Calculated properties

alpha-MoMnO4 was studied in r²SCAN+D3 (remark: D3 may have made this false), where its theoretical least direct gap equals 1.86 eV.
Within revPBE, KSi2P3 [#15] is found to have a theoretical least direct gap of 1.16 eV.
Within an optimally tuned hybrid with spin-orbit coupling, γ-PbCsI3 [#62] (on the r2SCAN+rVV10 structure) is found to have a theoretical least direct gap of 1.85 eV.
Zn2GeO4 [#148] (on the r2SCAN structure) was studied in an optimally tuned hybrid with spin-orbit coupling, where its theoretical least direct gap equals 5.29 eV. Experimentally, Zn2GeO4 (R-3) has a band gap of 4.68 eV.
Within G0W0@r²SCAN, rock-salt CsF [Fm-3m] (on the r2SCAN structure) is found to have a theoretical least direct gap of 9.38 eV.
Within B3LYP, the barium tin sulfide Ba8Sn4S15 [#29] is found to have a theoretical least direct gap of 3.34 eV. Experimentally, it has a band gap of 2.31 eV (orthorhombic).
the manganese tungsten oxide MnWO4 [#13] was studied in B3LYP, where its theoretical least direct gap equals 3.80 eV.
calcite-type GaBO3 (on the r2SCAN structure) was studied in QSGW with the vertex, where its theoretical least direct gap equals 8.09 eV.
Within B3LYP, rutile TiO2 [#136] (on the r2SCAN structure) is found to have a theoretical least direct gap of 3.66 eV. Measurements on it find a smallest direct gap of 3.2 eV (rutile).
Within RPBE, ZrTe3O8 [#206] is found to have a theoretical least direct gap of 3.74 eV.
Within CAM-B3LYP, the zinc arsenide Zn3As2 [#137] (on the r2SCAN structure) is found to have a theoretical least direct gap of 2.76 eV. Experiment gives Zn3As2 (I41/acd) a band gap of 1.0 eV.
Within DFT (LDA), PbCl2-type SnCl2 is found to have a theoretical least direct gap of 3.18 eV. As measured, it has a band gap of 3.9 eV (300 K, diffuse reflectance).
Within B3LYP, Bi4Si3O12 [#220] is found to have a theoretical least direct gap of 5.75 eV. Experimentally, Bi4Si3O12 (I-43d) has an optical gap of 4.35 eV (single crystal, transmission cut-off wavelength).
the thorium sulfide Th2S3 [#62] was studied in r²SCAN0, where its theoretical least direct gap equals 0.65 eV.
the cesium erbium zinc selenide CsErZnSe3 [#63] was studied in r²SCANh (remark: 4f levels left out), where its theoretical least direct gap equals 3.25 eV. Experiment gives it an optical gap of 2.56 eV (for the face normal to the 10.9 Å axis, at an unstated temperature, by optical absorption, on a single crystal).
Within vdW-DF3-opt2, Gd2O3 [Ia-3] is found to have a theoretical least direct gap of 3.15 eV. Experimentally, Gd2O3 (C2/m) has an optical gap of 5.1 eV (roughly, at an unstated temperature, by electron energy-loss spectroscopy, on a thinned polycrystal).
Within hybrid DFT (HSE06), omeiite (OsAs2) [Pnnm] (on the r2SCAN structure) is found to have a theoretical least direct gap of 1.60 eV.
Within G0W0@HSE06, spinel CdIn2O4 [Fd-3m] (on the r2SCAN structure) is found to have a theoretical least direct gap of 3.35 eV.
alpha-Sn2Hg3K2S8 (on the r2SCAN+rVV10 structure) was studied in mTASK, where its theoretical least direct gap equals 3.06 eV.
CdEuGeSe4 [#40] (on the r2SCAN+rVV10 structure) was studied in LC-ωPBE, where its theoretical least direct gap equals 6.42 eV. Experimentally, CdEuGeSe4 (Ama2) has a band gap of 2.25 eV (orthorhombic).
the holmium vanadium oxide HoVO4 [#141] was studied in optB88-vdW (remark: 4f levels left out), where its theoretical least direct gap equals 2.87 eV. As measured, it has a band gap of 3.79 eV (optical absorption).
Within B3LYP, 1:2 ordered perovskite Nb2MgBa3O9 is found to have a theoretical least direct gap of 4.82 eV.
ilmenite FeTiO3 [R-3] was studied in r²SCANh, where its theoretical least direct gap equals 1.71 eV.
Ba3GeS5 [#62] was studied in rVV10, where its theoretical least direct gap equals 1.96 eV. Experiment gives Ba3GeS5 (Pnma) a band gap of 3.0 eV (orthorhombic, single crystal).
AlCl3 [C2/m] was studied in BEEF-vdW, where its theoretical least direct gap equals 5.39 eV.
Within revPBE+D3, intermetallic CaMg2Bi2 [#164] is found to have a theoretical least direct gap of 0.77 eV.
Within DFT (LDA), the cesium vanadium oxide CsVO3 [#57] is found to have a theoretical least direct gap of 3.11 eV.
Within CAM-B3LYP, the barium indium oxide BaIn2O4 [#14] (on the r2SCAN structure) is found to have a theoretical least direct gap of 5.64 eV. In the lab, it shows a band gap of 2.8 eV (monoclinic, powder, diffuse reflectance).
orthorhombic FeYO3 was studied in r²SCAN0, where its theoretical least direct gap equals 5.14 eV. Measurements on it find a band gap of 2.6 eV (n-type electrode).
zinc-blende BP was studied in hybrid DFT (HSE06), where its theoretical least direct gap equals 4.35 eV. Experiment gives BP (F-43m) a smallest direct gap of 4.25 eV (film, photo- and electroreflectance).
Within DFT-PBEsol, the barium samarium indium selenide Ba2SmInSe5 [#36] (remark: 4f levels left out) is found to have a theoretical least direct gap of 1.02 eV.
the gallium tin sulfide Ga2Sn2S5 [#33] was studied in hybrid DFT (HSE06), where its theoretical least direct gap equals 2.46 eV.